Cu3Mo2O10 (P21/c) | r2SCAN | atomic volume 13.8 Å³ per atom
Sc18Mo2TeO36 (#147) | r²SCANh | atomic volume 11.2 Å³ per atom
delafossite CuGaO2 | r²SCAN+rVV10 | B_0 179 GPa [expt.: bulk modulus 202 GPa (delafossite, powder)]
spinel HgAl2S4 | r2SCAN | formation energy -0.97 eV per atom
Sm3NS3 (#62) | r2SCAN | formation energy -2.26 eV per atom
Ag3AuGa intermetallic (#62), compare: mixture | LDA against the same mixture relaxed again | formation energy with respect to competing phases (LDA) 27 meV atom⁻¹
L12 TaCo3 (Pm-3m) | PET-OMATPES, in a cluster expansion on structures that the potential relaxed and DFT didn't | order–disorder temperature T_OD from a cluster expansion (CE) of ML-potential energies 2970 K | temperature at which the structure becomes fully disordered in a cluster expansion trained on machine-learning potential energies 3020 K | anti-site defect concentration at T = 1000 K (MLIP-trained CE) 0.0 % | E_ord (MLIP-CE) 158 meV atom⁻¹
BaTeS3 (#62) | DD-RSH-CAM with spin-orbit coupling | theoretical energy gap 3.10 eV
Cu8In4Al4AsTe15 (#1) | HSEsol | atomic volume 27.6 Å³ per atom
titanium sulfide TiS2 (#166), interstitial zinc (Zn_i) | a hydrogen-like model (on r²SCAN+rVV10's band mass) (remark: a hydrogen-like estimate) | donor transition level below the conduction band minimum 0.00 eV | ionization energy of the deepest defect level, measured from the nearer band edge 0.02 eV
monoclinic InNbO4 | evGW0 | theoretical energy gap 5.32 eV
anti-Ruddlesden-Popper Sr4Sb2O | r2SCAN | atomic volume 30.6 Å³ per atom
barium yttrium copper sulfide BaYCuS3 (#63) | r²SCAN+rVV10 | total magnetic moment per atom 0.00 μB/atom
FeAl6 intermetallic (#63), interstitial oxygen (O_i) | revTPSS | interstitial oxygen binding energy 3.97 eV | excess volume of the cell with one added O atom over the pristine cell 5.3 Å³ | O-induced change in net cell magnetic moment (one atom added) 0.00 Bohr magnetons
MAB phase Mn2AlB2 (#65), (061) slab | r2SCAN | specific surface energy 1.95 J m-2
LaNbGe3 (P63/mmc), (20-21) surface | r²SCAN+rVV10 | specific surface energy 1.40 J m-2
Y4Pt3Zn intermetallic (#25) | r2SCAN | formation energy -1.12 eV per atom
Mg31Ru32SiP32 (Cm) | PBEsol | ρ_calc 6.00 g/cm3 | decomposition energy (negative if stable) 17 meV atom⁻¹ | Fermi-level density of states 0.41 per eV per atom
copper cadmium phosphide Cu4CdP10 (#160) | r2SCAN | total magnetic moment per atom 0.00 μB/atom
dysprosium tin selenide Dy3SnSe2 (#164) | r²SCAN+rVV10 | average surface energy γ_avg of the Wulff particle 0.75 J m-2 | surface area fraction of the dominant form on the equilibrium crystal shape 98 % | flatness of the equilibrium crystal habit 1.013 | elongation of the Wulff polyhedron 1 | particle sphericity from the Wulff construction 0.81 | formation energy of a 5 nm nanoparticle -1.475 eV per atom
GdCoSn2 intermetallic (#63) | r2SCAN | atomic volume 21.0 Å³ per atom
cesium bismuth selenide Cs3Bi7Se12 (#8) | r²SCAN+rVV10 | formation energy -0.72 eV per atom
gadolinium copper vanadium oxide Gd15Cu16VO48 (#146) | HSE06 | atomic volume 11.0 Å³ per atom
Tm2Pt (Pnma) | r2SCAN | atomic volume 23.6 Å³ per atom
Ba7TiTa8O16N8 (#6) | r2SCAN | shear modulus 71 GPa | Young's modulus 176 GPa
cobalt nickel germanide CoNi7Ge8 (#2) | r2SCAN | total magnetic moment per atom 0.00 μB/atom
TmMn6Ge6 (P6/mmm) | r2SCAN | atomic volume 14.4 Å³ per atom [expt.: volume 14.71 Å³/atom (diffraction)]
CoAuSn2 (P-3m1) | r²SCAN+rVV10 (remark: the magnetic order is undecided) | total magnetic moment per atom 0.00 μB/atom
Sc2Se2S (#166) | rev-vdW-DF2 | atomic volume 22.6 Å³ per atom
rubidium mercury selenide Rb2HgSe2 (#55) | r²SCAN+rVV10 | ρ_calc 4.97 g/cm3 | decomposition energy (negative if stable) -34 meV atom⁻¹ | cohesive energy (E_coh) 2.57 eV per atom
ordered Mg0.5Cd0.5SnS3O12 (#146) | r²SCANh | total magnetic moment per atom 0.00 μB/atom
nickel iridium chloride NiIrCl6 (#163) | r²SCAN+rVV10 | B_0 28 GPa